First-principles data

- Hg2CdSe2S in Cmc21: HSE06+D3 computed smallest valence-to-conduction band separation at the same k-point 0.67 eV, computed band gap including spin-orbit coupling 0.59 eV, theoretical density 7.24 g/cc, decomposition energy (negative if stable) 23 meV/atom
- Na6Ca4(O2)(SO4)6 in #1: r²SCAN V/N 12.7 Å3/atom
- Bi2S3 in #70: HSE06 with spin-orbit coupling computed bandgap energy 0.94 eV [expt.: Bi2S3 (phase not stated): band gap = 1.3 eV (direct, approximate)]
- PbCdI4 in #14, ion: Mn2+: r2SCAN+U, scaled to measurement r²SCAN+U emission energy E_em of Mn²⁺ 2.28 eV
- LaNi2In2 in C2/m, (20-1) surface, no spin: GGA-PBEsol surface energy 1.20 J/m^2
- Li2BeO2 in #14: r²SCAN K_0 84 GPa
- ThSiSe in #139: r²SCAN weighted surface energy of the Wulff shape 0.64 J/m^2, relative area of the most exposed facet family in the Wulff construction 56 %, flatness of the equilibrium crystal shape 2.72, elongation of the Wulff shape 1, Wadell sphericity of the Wulff polyhedron 0.78, nanoparticle formation energy (size 5 nm) -1.203 eV per atom
- Rb2PbBr4 in #61: HSE computed smallest valence-to-conduction band separation at the same k-point 3.39 eV, computed band gap including spin-orbit coupling 2.73 eV
- BeGeAs2 in #122: the Wannier-Mott model (on r2SCAN's masses and permittivity) (remark: by the Wannier-Mott model) computed exciton binding energy included in the optical gap 0.03 eV
- MgBe2Te2Se in #156: HSE computed smallest valence-to-conduction band separation at the same k-point 3.11 eV, computed band gap including spin-orbit coupling 2.78 eV
- Sr3Pu2O7 in #36: r2SCAN+rVV10 formation energy per atom -3.31 eV per atom
- Nb2MoO8 in Cmcm: r2SCAN+rVV10 magnetic moment per atom 0.00 μB/atom
- olivine-type Ca2SiSe4: an estimate of Ce³⁺'s light (PBEsol ΔSCF and a learned potential's force constants) estimated Ce³⁺ Stokes shift 0.40 eV, estimated bandwidth of each component of the Ce³⁺ emission doublet at room temperature 245 meV
- MnFe5Si4 in #63, V_Fe[0], Fe-rich: r²SCAN formation energy 0.67 eV
- BaPbSeBrF in #129: optB86b-vdW theoretical density 6.31 g/cc, decomposition energy (negative if stable) 50 meV/atom
- K3PtO4 in #123: r²SCAN mass loss as O2 in the first decomposition step 2.1 %